Simulation summary

At the PBE level, the (100) face of orthorhombic ZnSiN2 (d_slab = 10.5 Å) shows a calculated band gap of 2.2 eV. As measured, Cu1 O3 Sr2 (Immm) has a volume of 14.54 Å³/atom (diffraction). According to PBE+D3, orthorhombic Cu1 O3 Sr2 (space group Immm) has a volume of 15 Å³ per atom. According to PBE+D3(BJ), a sheet of MoSeTe (space group R3m) (3 layers) (remark: doubtful) has an ionization potential of 5.5 eV. According to PBE+D3(BJ), S incorporated on the Se sublattice (S_Se) in cubic ordered Cd0.75Zn0.25Se (space group P-43m) (substitution level 1/16) (remark: doubtful: it includes the strain energy of another functional's geometry) has a substitution energy of -0.3 eV. According to LDA, trigonal ordered Mg0.5Zn0.5Se (space group P3m1) has a lattice constant a of 4.034 Å, a lattice constant c of 6.643 Å, a density of 4.394 g/cm³, a mean distance to the nearest neighbour of 2.444 Å and a mean distance from Mg to its 4 nearest neighbours of 2.514 Å. At the PBE level, a neutral In vacancy in Y2ScInN4 (space group C2/m) (32-atom cell) (remark: doubtful: the moment doesn't fit the electron count, so bands are partly filled on this k-mesh) shows a net spin moment of the cell of 2.048 μB and a largest spin moment on one atom of 0.314 μB. According to HSEsol, a 2D slab of As2 S1 Se2 has an ionization potential of 6.2 eV. At the r2SCAN level, the (100) face of tetragonal Al1 Ca1 La1 O4 (space group I4mm) (d_slab = 3.7 Å) shows a surface energy of 1.2 J/m². At the PET-OMat-S (machine-learned potential) level, monoclinic Mo1 Ni4 V1 (space group C2/m) shows a volume of 12 Å³ per atom. At the PBE level, Ni incorporated on the Li sublattice (Ni_Li) in stage-1 LiC6 (doped at 1 in 6, biaxially strained by -3% in the (0001) plane) shows a density of states within about 0.4 eV of the Fermi level of 0.152 states/eV per atom. According to HSE06+D3(BJ), tetragonal ordered AlAs0.5P0.5 (space group P-4m2) (remark: doubtful: it includes the strain energy of another functional's geometry) has an energy of mixing from AlP and AlAs in the F-43m structure of 6.372 meV/atom. According to optB88-vdW, trigonal Hf3 S1 Se4 Te1 (space group P3m1) has a density of states within about 0.4 eV of the Fermi level of 0.147 states/eV per atom.